First-principles data

PBEsol gives tetragonal Ba3Mg2Zn intermetallic (space group P4/mmm) a V/N of 36.4 Å^3/atom.

SCAN+rVV10 gives the (110) surface of tetragonal Ti2CO (space group I41/amd) (4.5 Å thick) (remark: doubtful: it includes the strain energy of another functional's geometry) a surface energy of 3.21 J m-2.

r2SCAN+D3(BJ) predicts that the (001) surface of perovskite CaNbO3 (10.9 Å thick) (remark: doubtful: it includes the strain energy of another functional's geometry) has a surface energy of 1.62 J m-2.

r2SCAN+rVV10 gives N replacing C in hexagonal molybdenum manganese gallium carbide (MoMnGaC) (space group P63mc) (substituted fraction x = 1/8) a mean density of states in a window of roughly ±0.4 eV centred on EF of 0.478 states/eV per atom, a DOS spin polarization near EF of -7.51 %, a M_tot per cell of 20.82 Bohr magnetons and a largest atomic spin magnetic moment of 3.163 Bohr magnetons.

r²SCAN gives monoclinic PtSn2 intermetallic (space group P21/c) a unit cell dimension a of 6.918 angstrom, a unit-cell parameter b of 6.608 angstrom, a lattice parameter c of 6.905 angstrom, a density of 10.28 g cm⁻³, a nearest-neighbor distance averaged over all atoms of 2.670 angstrom and a lattice parameter β (conventional cell) of 117.8 degrees.

r²SCAN gives Mo replacing vanadium in D022 VPd3 (substituted fraction x = 1/8) a substitutional energy of 0.69 eV.

PBEsol predicts that a neutral Y monovacancy in tetragonal barium yttrium fluoride (BaYF5) (space group P4/mmm) (calculated in a cell of 28 atoms) has a M_tot per cell of 3 Bohr magnetons and a largest atomic spin magnetic moment of 0.229 Bohr magnetons.

v2-sregTM predicts that a sheet of Hf2Zr2S7Se (space group Cm) (2 layers) has an ionization potential (IP) of 6.37 eV.

HSE06 predicts that orthorhombic ordered SnTe0.75S0.25 (space group Cmc21) (remark: doubtful: it includes the strain energy of another functional's geometry) has a mixing energy relative to SnS and SnTe in the Pnma structure of 17.63 meV per atom.

r2SCAN+rVV10 gives Pt replacing Ni (6-fold site) in trigonal nickel gold selenide (Ni2AuSe3) (space group P-3m1) (substituted fraction x = 1/12) a mean density of states in a window of roughly ±0.4 eV centred on EF of 0.321 states/eV per atom.

AM05 predicts that orthorhombic AlZn5SeTe5 (space group Aem2) (mid pair) (remark: doubtful: it includes the strain energy of another functional's geometry) has a defect–defect interaction energy (negative if attractive) of 0.055 eV.

TM gives Sc substituting for Nb in VNb2TaO8 (space group P2/m) (1 in 4) a mean density of states in a window of roughly ±0.4 eV centred on EF of 0.307 states/eV per atom, a DOS spin polarization near EF of 48.57 %, a M_tot per cell of 5.937 Bohr magnetons and a largest atomic spin magnetic moment of 2.021 Bohr magnetons.

TPSSh predicts that Au substituting for Ag in orthorhombic AgCNS (space group Pnnm) (1 in 8) has a calculated width of the largest electronic gap close to EF of 3.479 eV and a calculated ε(lowest unoccupied) − ε(highest occupied) of 3.479 eV. As measured, AgCNS (C2/c) has a band gap of 3.4 eV (powder, nanostructure, diffuse reflectance).

HSE06 gives the (11-20) surface of trigonal Co2AuCu3Sn6 intermetallic (space group P312) (7.0 Å thick) a mean density of states in a window of roughly ±0.2 eV centred on EF of 0.279 states/eV per atom.

vdW-DF2 gives monoclinic Mg4SnTeSe4 (space group Cm) a CBM effective mass of 0.96 m0.

PBEsol predicts that the (101) surface of tetragonal W4Rh5Zn intermetallic (space group P4/mmm) (5.4 Å thick) has a surface energy of 3.15 J m-2.

HSE06 predicts that orthorhombic NaHF2 (space group Pnnm) has a unit cell dimension a of 4.728 angstrom, a unit-cell parameter b of 5.566 angstrom, a lattice parameter c of 3.433 angstrom, a density of 2.279 g cm⁻³, a nearest-neighbor distance averaged over all atoms of 1.432 angstrom and a mean shortest distance from F to any other atom of 1.134 angstrom. In experiments on NaHF2 (R-3m), the density is 2.14 g/cm³.

WC predicts that the (110) surface of tetragonal Mg5Hf3 intermetallic (space group P4/mmm) (8.8 Å thick) has a work function φ of 3.09 eV.

r2SCAN+D3(BJ) gives F substituting for O in OsOCl2 (space group Immm) (1 in 9) (remark: doubtful) a mean density of states in a window of roughly ±0.4 eV centred on EF of 0.252 states/eV per atom.

GAM predicts that a neutral B interstitial defect in tetragonal ScZnIn2 intermetallic (space group P4/mmm) (relative to the pure elements, supercell of 32 atoms) (remark: doubtful: it includes the strain energy of another functional's geometry) has a formation energy of 2.74 eV.

PBEsol predicts that monoclinic tantalum nickel germanide (Ta2NiGe) (space group P21/m) has a mean density of states in a window of roughly ±0.2 eV centred on EF of 0.746 states/eV per atom.

HSE06 predicts that a neutral In monovacancy (site 2 of 2) in monoclinic scandium indium gallium oxide (ScIn2GaO6) (space group Cm) (calculated in a cell of 30 atoms) has a calculated ε(lowest unoccupied) − ε(highest occupied) of 1.239 eV, a M_tot per cell of 3 Bohr magnetons and a largest atomic spin magnetic moment of 0.750 Bohr magnetons.

optB88-vdW gives LiHg2InS4 (space group Pmn21) a calculated band-gap energy of 0.85 eV.

HSE06 gives SmRuGe (space group P4/nmm) a net spin moment of 2.00 μ_B/atom.